First-principles data

Q: What does PBEsol+DMFT at 600 K, paramagnetic give for monoclinic Mn3Ca2O8 (C2/m) (double counting: following, kelvin: 600)?
A: The PM-phase electronic gap within DMFT is 2.2 eV, the largest screened local moment along one axis from paramagnetic DMFT is 3.0 Bohr magnetons and the largest instantaneous local magnetic moment along one axis from DMFT is 3.16 Bohr magnetons.

Task: estimate the DFT (r2SCAN) result for monoclinic CuSrIO6 (P2/m).
Answer: net magnetization 0.00 μB/atom

Task: estimate the DFT (PBE) result for orthorhombic LiNa2Br3 (Cmc2_1).
Answer: shear modulus 5.7 GPa and tensile modulus 15 GPa

Q: What does DFT (r2SCAN) give for monoclinic FeCuCs3O4 (C2/c)?
A: The V/N is 20.6 Å^3/atom.

Q: What does DFT (r2SCAN) give for KWF7 (Cmcm)?
A: The enthalpy of formation is -2.98 eV/atom.

Task: estimate the rev-vdW-DF2 result for monoclinic BeSbO2F (P2_1).
Answer: ρ_calc 4.68 g/cm3 and decomposition energy (negative if stable) 123 meV atom⁻¹

Q: What does r2SCANh give for rhombohedral AuYO2 (R-3m)?
A: The calculated E_g^dir is 3.62 eV, the ρ_calc is 8.04 g/cm3 and the decomposition energy (negative if stable) is 49 meV atom⁻¹.

Task: estimate the DFT (r2SCAN) result for Co2Ni3Al6 (P4/mmm).
Answer: net magnetization 0.21 μB/atom

Task: estimate the r2SCAN+U result for trigonal CrTl2LiCl6 (P-3m1).
Answer: net magnetization 0.00 μB/atom

Q: What does r2SCAN+rVV10 give for orthorhombic BeZn2Cs2Se4 (Ibam)?
A: The V/N is 26.6 Å^3/atom.

Task: estimate the DFT (r2SCAN) result for RbMnTi2O6 (Immm).
Answer: net magnetization 0.00 μB/atom

Q: What does hybrid DFT (HSE06) give for tetragonal RaNaSF (P4/nmm)?
A: The calculated band gap is 3.96 eV.

Q: What does r2SCAN+rVV10 give for orthorhombic VCrO5 (Pmn2_1)?
A: The largest atomic magnetic moment is 0.72 Bohr magnetons, the net magnetization is 0.00 T and the energy gain of the FM state over the most stable alternative spin configuration is -2.8 meV per magnetic atom.

Q: What does DFT (PBE) give for NiCoGeO4 (Imma)?
A: The net magnetization is 0.00 μB/atom.

Q: What does an optimally tuned hybrid (PBE-based) give for CaYO2(NO2) (Cm)?
A: The SR exact-exchange weight from optimal tuning is 28.2 % and the ⟨r²⟩ − ⟨r⟩² of the Wannier function used for tuning is 1.33 Å².

Task: estimate the DFT (PBE) result for SnO (Pbca).
Answer: calculated band gap 1.33 eV
As measured, SnO (P4/nmm) has a band gap of 0.7 eV.

Task: estimate the DFT (r2SCAN) result for SrCu2PdO4 (P42/mmc).
Answer: current spin polarization along the optimal direction 0.0 %, maximum altermagnetic splitting ΔE_max 0.00 eV, average altermagnetic (AM) splitting of opposite-spin bands 0.000 eV and energy gain of the most stable altermagnetic configuration over the lowest non-altermagnetic one -2.6 meV per magnetic atom

Q: What does DFT (r2SCAN) give for orthorhombic SrBC2Cl (Ama2)?
A: The ρ_calc is 3.09 g/cm3, the decomposition energy (negative if stable) is -29 meV atom⁻¹ and the cohesive energy E_c is 5.98 eV/atom.

Q: What does DFT (PBE) give for triclinic WHf2O7 (P-1)?
A: The V/N is 12.7 Å^3/atom.

Task: estimate the DFT (PBE) result for Lu2CoAl2 (Immm).
Answer: V/N 19.6 Å^3/atom

Task: estimate the a learned potential, on a structure that the potential relaxed and DFT didn't result for triclinic Li4SbO5 (P-1).
Answer: V_MLIP (MLIP-relaxed geometry, not DFT-relaxed) 9.43 Å^3/atom, energy of formation ΔE_f from a machine-learned interatomic potential at the geometry optimized with that potential rather than DFT -1.979 eV/atom and ML-potential decomposition energy (negative if stable, structure relaxed by the potential and not by DFT) 51 meV atom⁻¹

Q: What does r2SCAN+rVV10 give for demicheleite-(I) (BiSI) (Pnma)?
A: The enthalpy of formation is -0.48 eV/atom.
As measured, BiSI (Pnma) has a formation enthalpy of -116.3 kJ/mol (powder, 298 K, decomposition pressure measurements).

Q: What does r2SCAN+rVV10 give for NP-SnPtLa?
A: The net magnetization is 0.00 μB/atom.

Task: estimate the PBE+U result for tetragonal MoFeO4 (I4_1md).
Answer: enthalpy of formation -1.80 eV/atom
When MoFeO4 (phase not stated) is measured, the formation enthalpy is -257 kcal/mol (298 K).

Task: estimate the DFT (r2SCAN) result for monoclinic LaTlO3 (P2_1/m).
Answer: net magnetization 0.00 μB/atom

Task: estimate the r2SCAN+U result for monoclinic FeRb2I3Br (P2).
Answer: V/N 52.7 Å^3/atom

Q: What does r2SCAN+U+rVV10 give for orthorhombic CrMn2Br6 (Pnnm)?
A: The V/N is 26.3 Å^3/atom.

Q: What does DFT (r2SCAN) give for monoclinic TiCrTl2Cl6 (C2/m)?
A: The net magnetization is 0.00 μB/atom.

Q: What does r2SCAN+U+rVV10 give for orthorhombic FeOCl (Pmmn)?
A: The net magnetization is 0.00 μB/atom.

Task: estimate the DFT (r2SCAN) result for rhombohedral Li2CsP (R-3m).
Answer: enthalpy of formation -0.65 eV/atom

Task: estimate the DFT (r2SCAN) result for orthorhombic WNpUB6 (Pbam).
Answer: energy gain of the FM state over the most stable alternative spin configuration -19 meV per magnetic atom

Q: What does DFT (r2SCAN) give for cubic Be3Ru (Fm-3m)?
A: The V/N is 9.4 Å^3/atom.